Computed values

| Crystal | Space group | Case | Functional | Result | observed |
|---|---|---|---|---|---|
| AlInCdTe4 | Pc | - | r2SCAN | D_calc 5.24 g/cc; cohesion energy 2.85 eV per atom | - |
| ZnLu2BaO5 | P4/mbm | - | r2SCAN | theoretical band gap E_g 2.83 eV | - |
| lithium indium tungstate | P2/c | non-spin-polarized | r²SCANh | formation energy -2.26 eV per atom | - |
| Bi4Pd3Sm3 | I-43d | compare: mixture | PBEsol against the same mixture | PBEsol energy relative to the mixture of competing phases 59 meV/atom | - |
| Sn3PbO8 | Cmmm | - | DD-r²SCANH with spin-orbit coupling | minimum direct energy gap less the fundamental gap with the dielectric-dependent hybrid DD-r²SCANH 0.00 eV | - |
| Si2H6Te | Pnn2 | - | r²SCAN+rVV10 | formation energy -0.01 eV per atom | - |
| Hg2ReF6 | C2/m | - | r2SCAN | volume 16.8 A^3/atom | - |
| sodium orthosilicate | P-42_1c | - | r2SCAN | D_calc 2.78 g/cc; E_compound − E_competing phases 50 meV/atom; cohesion energy 4.49 eV per atom | Na4SiO4 (P-1): density 2.5 g/cm³ |
| Ag4O3 | I41/amd | no spin | r2SCAN | D_calc 7.05 g/cc; cohesion energy 2.99 eV per atom; total DOS at the Fermi energy 0.63 per eV per atom | - |
| (111) AuCu3-type Tl3Y surface | - | - | r2SCAN | E_surf 0.55 J/m² | - |
| corundum-type gallium oxide | - | - | HSE06 | B (HSE06) 236 GPa; G_HSE06 103 GPa; E (HSE06) 270 GPa | bulk modulus 220 GPa (powder, synchrotron X-ray diffraction in a diamond-anvil cell); Ga2O3 (R-3c): Young's modulus 283.4 GPa (film, (0001) face, nanoindentation); Ga2O3 (β, C2/m): shear modulus 88 GPa (single crystal) |
| nickel chromate | Cmcm | - | r²SCAN+U | formation energy -1.56 eV per atom | - |